Computed values

| Crystal | Symmetry | Method | Remark | Formation enthalpy [eV atom⁻¹] | experiment |
|---|---|---|---|---|---|
| HfMo$_{2}$ | Fd-3m | rev-vdW-DF2 | - | -0.15 | formation enthalpy = -19.2 kJ/mol (powder, high-temperature direct synthesis calorimetry) |
| CuAu-type NbIr | - | r2SCAN0 | - | -0.72 | - |
| CaMg$_{2}$Bi$_{2}$ | P-3m1 | r2SCAN+rVV10, corrected for spin-orbit coupling | - | -0.67 | - |
| strontium zirconium oxide | Pnma | vdW-DF2 | - | -3.68 | formation enthalpy = -422.6 kcal/mol (298 K) |
| spinel-type zinc potassium cyanide | - | optB86b-vdW | - | -0.17 | formation enthalpy = -100 kJ/mol (298 K) |
| tungsten oxide tetrafluoride | P-1 | hybrid DFT (HSE06) | it relaxed far from the starting structure | -2.62 | WOF4 (monoclinic, C2/m): formation enthalpy = -1445 kJ/mol |
| La$_{4}$Cu$_{6}$MnS$_{10}$ | P-1 | optB86b-vdW | - | -1.28 | - |
| tetradymite-type Sb2Te2Se | R-3m | revPBE+D3 | - | -0.19 | - |
| iron digermanide | I4/mcm | LAK | - | 0.28 | - |
| Ba$_{2}$ZnV$_{2}$O$_{8}$ | P2$_{1}$/c | DFT-PBE | - | -2.61 | - |
| paraelectric CDP | - | HSE06+D3 | - | -1.96 | formation enthalpy = -374 kcal/mol (298 K) |
| rock-salt CaS | Fm-3m | hybrid DFT (HSE06) | - | -2.32 | formation enthalpy = -465 kJ/mol (298 K) |
| θ-Fe$_{4}$Al$_{13}$ | C2/m | DFT-PBEsol | - | -0.33 | - |
| antifluorite potassium selenide | Fm-3m | DFT-PBE | - | -1.11 | formation enthalpy = -373 kJ/mol, or -1.29 eV/atom (CaF2 structure (C1), 298 K) |
| AuCu3-type LaPd$_{3}$ | - | MS2 | - | -0.76 | - |
| alpha-lithia | - | BLYP | - | -2.04 | formation enthalpy = -596.9 kJ/mol (298 K) |
| perovskite gadolinium scandate | - | rVV10 | - | -3.74 | - |
| Zn$_{2}$MoO$_{4}$(TeO$_{3}$) | P2$_{1}$ | rev-vdW-DF2 | - | -1.65 | - |
| cubic perovskite BZO | - | PBE+D3 | - | -3.37 | formation enthalpy = -423.2 kcal/mol (298 K) |
| NaAlGe | P4/nmm | vdW-DF2 | - | -0.26 | - |
| Cu3Au-type ScPt$_{3}$ | - | r2SCANh | - | -1.17 | formation enthalpy = -380 kJ/mol |
| Eu$_{3}$Sb$_{4}$S$_{9}$ | Pnma | DFT (r2SCAN) | - | -1.12 | - |
| rock-salt CrN | Fm-3m | rev-vdW-DF2 | - | -0.63 | formation enthalpy = -29.8 kcal/mol (298 K) |
| Mg$_{2}$Cu | Fddd | PBE+D3 | - | -0.10 | formation enthalpy = -6.95 kcal/mol, or -0.1 eV/atom (298 K) |